Calculations on Sn₃PbS₈ in P422 with GGA-PBEsol yield a volume per atom of 22.0 Å³/atom.
With mBEEF, we obtain for ZnO (zinc oxide) in F-43m (ε_[110] = -1.6%, uniaxial) a volume per atom of 12.1 Å³/atom. Experiment gives unstrained ZnO (P63mc) a volume of 11.90 Å³/atom (293 K, diffraction).
With GGA-PBEsol, we obtain for Pd7Ir in Fm-3m a volume per atom of 14.4 Å³/atom.
With MACE-MPA-0 (machine-learned potential), we obtain for delta-Pd2Al3 in P-3m1 a volume per atom of 16.2 Å³/atom.
With OFR2, we obtain for D022 vanadium trialuminide a volume per atom of 14.3 Å³/atom.
Calculations on MgCdS2 in R3m with LDA yield a volume per atom of 23.0 Å³/atom.
With MACE-MPA-0 (machine-learned potential), we obtain for SnPbSSe in Cm a volume per atom of 27.9 Å³/atom.
Calculations on Ag₂CdZrS₄ in I-42m (under biaxial strain of -1.5% in the (100) plane) with HSE yield a volume per atom of 24.7 Å³/atom.